First-principles data

At the PET-MAD-S 1.6 (machine-learned potential) level, Zn2BeMgS4 in R3m (under uniaxial strain of -2.4% in the [1-100] direction) shows an energy relative to the unstrained structure of 3.174 meV atom⁻¹ and a tension-positive uniaxial stress of -2.151 GPa. According to TPSS, ordered NiSi0.25Ge0.75 in Pm ((001) biaxial strain, ε = -1%) has a D(E) averaged from about 0.2 eV below to about 0.2 eV above EF of 0.319 states/eV per atom. According to PBE, InGaAlN3 in P3m1 has a directionally averaged hole effective mass (harmonic mean) of 0.497 m0. At the r²SCAN level, Fe2BaP2O8 in P-1 (under uniaxial strain of +2.4% in the [010] direction) shows a mean atomic volume of 12.3 Å3/atom. According to PBEsol, Au2MnBa in P4/mmm ((110) biaxial strain, ε = +1%) has a length of lattice vector a of 3.434 angstrom, a c of 7.562 angstrom, a crystal density of 10.92 g/cc, a mean nearest-neighbour distance of 2.935 angstrom, a distance from gold to the closest atom in its first coordination shell of 2.786 angstrom and a d_max from Au to its first coordination shell of 2.824 angstrom. At the r²SCAN level, ZrSi4GeN8 in I-4 ((001) biaxial strain, ε = +0.8%) shows a calculated E_gap of 2.83 eV. At the r²SCAN level, a sheet of WMoS4 (+2% biaxial strain in its plane) shows a valence band maximum below the vacuum level of 5.88 eV. According to LDA, GaIn2Sc3N6 in C2/m has a calculated min. direct gap of 0.804 eV. At the rev-vdW-DF2 level, AuPd in R-3m shows a mean atomic volume of 16.3 Å3/atom. According to PET-OMat-S (machine-learned potential), hcp nickel in P63/mmc ((0001) biaxial strain, ε = +3%) has a softest optical mode frequency at q = 0 (negative if unstable) of 139.3 cm-1. According to revTPSS, Ti2SrPbO6 in P4/mmm (at a pressure of 10 GPa) (remark: doubtful) has an electron band mass of 0.59 m0. At the GFN1-xTB (tight binding) level, GeBi2Te4 in I-4m2 (remark: without LO-TO splitting) shows a highest phonon wavenumber at q = 0 (without LO–TO splitting) of 148 cm-1. When GeBi2Te4 (R-3m) is measured, the highest zone-centre phonon is 159.8 cm⁻¹ (single crystal, 4 K, Raman scattering). At the SevenNet-0 (machine-learned potential) level, TiMoB2 in I41md shows a formation energy per atom of -0.89 eV atom⁻¹. At the PBEsol level, VCoHfSi2 in I-4m2 shows a net magnetic moment μ of 0.35 μ_B/atom. At the PBE+D3(BJ) level, VPtTe4 in P2/m (-2.4% uniaxial strain along [100]) shows a D(E) averaged from about 0.2 eV below to about 0.2 eV above EF of 0.614 states/eV per atom, a degree of spin polarisation around EF of 47.74 %, a maximum spin magnetic moment on a single atom of 1.556 Bohr magnetons, an energy relative to the unstrained structure of 2.231 meV atom⁻¹ and a tension-positive uniaxial stress of -1.101 GPa. According to r²SCAN, ordered Sn0.75Ge0.25O2 in I-42m (at a pressure of 15 GPa) has a calculated min. direct gap of 2.575 eV. According to PBE+rVV10L, TiSTe in P3m1 has a mean atomic volume of 23.2 Å3/atom. According to rigid-ion Morse (force field), magnesium metagermanate ilmenite has a mean atomic volume of 9.9 Å3/atom. As measured, MgGeO3 (R-3) has a volume of 9.67 Å³/atom (diffraction). At the SCAN level, ordered InP0.5As0.5 in P-4m2 ((110) biaxial strain, ε = +0.8%) shows a calculated E_gap of 0.36 eV. At the PBEsol level, SnGa2Ti2Ge in P4mm ((001) biaxial strain, ε = -1.2%) shows a D(E) averaged from about 0.2 eV below to about 0.2 eV above EF of 0.598 states/eV per atom, an energy relative to the unstrained structure of 2.850 meV atom⁻¹ and an average in-plane normal stress (+ tensile, − compressive) of -2.327 GPa. At the r²SCAN level, L21 Zn2AgAu (at the lattice parameters of AuCuZn2) shows a D(E) averaged from about 0.2 eV below to about 0.2 eV above EF of 0.219 states/eV per atom and a ⟨vF⟩ of 15.12 10⁵ m/s. According to r²SCAN, InGaO3 in R32 (under uniaxial strain of +1.5% in the [0001] direction) has an electron band mass of 0.21 m0. According to SCAN, BiPb11 in Pmm2 (under uniaxial strain of +1.6% in the [001] direction) has a mean atomic volume of 30.7 Å3/atom. According to PET-OMat-S (machine-learned potential), InNi2As in Pmn21 has a mean atomic volume of 15.3 Å3/atom. At the LAK level, FeHfSr2O6 in Fm-3m shows a D(E) averaged from about 0.2 eV below to about 0.2 eV above EF of 0.432 states/eV per atom, a degree of spin polarisation around EF of -100 % and a maximum spin magnetic moment on a single atom of 1.793 Bohr magnetons. At the WC level, InCo4Fe2Si in R-3m (remark: doubtful: it includes the strain energy of another functional's geometry) shows a formation energy per atom of -0.15 eV atom⁻¹. At the MACE-MPA-0+D3(BJ) (machine-learned potential) level, ordered MoS1.5Te0.5 in Imm2 shows a B0 of 64 GPa. At the PBEsol level, ZnMgSSe in P3m1 (biaxially strained by +3% in the (0001) plane, cell otherwise fixed) shows a directionally averaged hole effective mass (harmonic mean) of 0.476 m0. At the PBE+U level, VCoRb4O6 in Amm2 shows a mean atomic volume of 17.7 Å3/atom. According to PBE, Al2TiCo in P4/mmm has a crystal density of 4.808 g/cc, a mean nearest-neighbour distance of 2.560 angstrom, a length of lattice vector a of 2.836 angstrom, a c of 6.904 angstrom and an average of the 8 shortest interatomic distances from the Ti site of 2.839 angstrom. At the PET-OMat-S (machine-learned potential) level, Bi2PbTe4 in I-4m2 (remark: without LO-TO splitting) shows a highest phonon wavenumber at q = 0 (without LO–TO splitting) of 109 cm-1. According to PBEsol, ordered InP0.25Sb0.75 in Pmm2 (under uniaxial strain of +3.6% in the [001] direction) has a length of lattice vector a of 4.447 angstrom, a lattice constant b of 8.917 angstrom, a c of 6.556 angstrom, a crystal density of 5.465 g/cc, a mean nearest-neighbour distance of 2.700 angstrom and a distance from antimony to the closest atom in its first coordination shell of 2.801 angstrom.